Simulation summary

Crystal; Space group; System; Method; Volume [Å³/atom]; experiment
In2GaAlO6; R3; -1.5% uniaxial strain along [11-20]; PBEsol; 11; -
GaN; P6_3/mmc, No. 194; -; rev-vdW-DF2; 16; GaN (P63mc): volume 11.52 Å³/atom (diffraction)